Calculated properties

dicesium chromate (Pnma, orthorhombic) by r2SCAN0 → volume 21.1 Å³/atom; vs experiment: volume = 20.71 Å³/atom (diffraction)
delafossite CuGaO2 (R-3m) by vdW-DF-cx → volume 11.0 Å³/atom; vs experiment: volume = 11.32 Å³/atom (diffraction)
chromic sulphate (R-3, rhombohedral) by r2SCANh → volume 12.4 Å³/atom; vs experiment: volume = 12.30 Å³/atom (diffraction)
aragonite calcium carbonate by r2SCANh → volume 11.2 Å³/atom; vs experiment: volume = 11.35 Å³/atom (diffraction)
Cs₂Cd₃Te₄ (Ibam, orthorhombic) by r2SCANh → volume 39.4 Å³/atom; vs experiment: volume = 37.08 Å³/atom (diffraction)
RhGa₃ (P4₂/mnm, tetragonal) by GGA-PBE → volume 17.9 Å³/atom; vs experiment: RhGa3 (Cmc21): volume = 15.56 Å³/atom (diffraction)
pentaniobium trisilicide (I4/mcm, tetragonal) by LAK → volume 16.5 Å³/atom; vs experiment: volume = 15.91 Å³/atom (diffraction)
Ca₃Al₂Si₃O₁₂ (Ia-3d, cubic) by MS2 → volume 10.4 Å³/atom; vs experiment: volume = 10.40 Å³/atom (273 K, diffraction)
Na₂In₂SiS₆ (Cc, monoclinic) by GGA-PBE → volume 26.2 Å³/atom; vs experiment: volume = 24.43 Å³/atom (293 K, diffraction)
lacunar spinel AlV₄S₈ (F-43m, cubic) by vdW-DF2 → volume 19.1 Å³/atom
antimonic oxide (C2/c, monoclinic) by r²SCAN → volume 11.6 Å³/atom; vs experiment: volume = 11.37 Å³/atom (diffraction)
OsAl₂ (I4/mmm, tetragonal) by r2SCAN+rVV10 → volume 13.7 Å³/atom
C15 yttrium dialuminide by revPBE → volume 20.7 Å³/atom
BaYb2CuO5 (Pnma) by BLYP → volume 14.4 Å³/atom; vs experiment: volume = 13.28 Å³/atom (diffraction)
Pb₂NbO₂(SeO₃)₂Cl (P2₁, monoclinic) by optB86b-vdW → volume 16.5 Å³/atom; vs experiment: volume = 16.40 Å³/atom (293 K, diffraction)
Cu₃Mg(OH)₆Cl₂ (P-3m1, trigonal) by r2SCAN+rVV10 → volume 10.6 Å³/atom; vs experiment: volume = 10.88 Å³/atom (293 K, diffraction)
tricopper nitride (Pm-3m, cubic) by MS2 → volume 13.4 Å³/atom; vs experiment: volume = 13.87 Å³/atom (diffraction)
gadolinium sesquioxide (Ia-3, cubic) by PBE0 → volume 15.8 Å³/atom; vs experiment: volume = 15.80 Å³/atom (293 K, diffraction)
rutile zinc(II) fluoride by BEEF-vdW → volume 12.4 Å³/atom; vs experiment: volume = 11.56 Å³/atom (293 K, diffraction)
Na2Ti2Sb2O (I4/mmm) by BEEF-vdW → volume 20.9 Å³/atom; vs experiment: volume = 20.40 Å³/atom (diffraction)
C15 ScIr2 (Fd-3m) by r2SCANh → volume 16.5 Å³/atom; vs experiment: volume = 16.53 Å³/atom (diffraction)
KAg₂PS₄ (I-42m, tetragonal) by rev-vdW-DF2 → volume 22.4 Å³/atom; vs experiment: volume = 22.56 Å³/atom (diffraction)
1:2 ordered perovskite barium magnesium tantalum oxide by BEEF-vdW → volume 14.1 Å³/atom; vs experiment: volume = 13.65 Å³/atom (diffraction)
orthoferrite TbFeO₃ by RPBE → volume 11.9 Å³/atom; vs experiment: volume = 11.39 Å³/atom (diffraction)
magnesium gallium sulfide (C2/c, monoclinic) by GGA-PBE → volume 21.8 Å³/atom; vs experiment: volume = 20.81 Å³/atom (diffraction)
perovskite potassium trifluoronickelate (Pm-3m, cubic) by r2SCANh → volume 12.7 Å³/atom
D022 niobium trialuminide by GGA-PBEsol → volume 15.7 Å³/atom
Eu3In2P4 (Pnnm) by GGA-PBE → volume 25.1 Å³/atom; vs experiment: volume = 25.59 Å³/atom (90 K, diffraction)
zinc-blende ZnS (F-43m) by SCAN → volume 19.4 Å³/atom; vs experiment: volume = 19.84 Å³/atom (diffraction)
Pd₂HfGa (Fm-3m, cubic) by MACE-MPA-0 (a learned potential that was trained on PBE), at its own relaxed structure and not DFT's → volume 16.5 Å³/atom
spinel trigermanium tetranitride by optB88-vdW → volume 10.2 Å³/atom
TmZn (Pm-3m, cubic) by vdW-DF2 → volume 23.2 Å³/atom; vs experiment: volume = 21.70 Å³/atom (diffraction)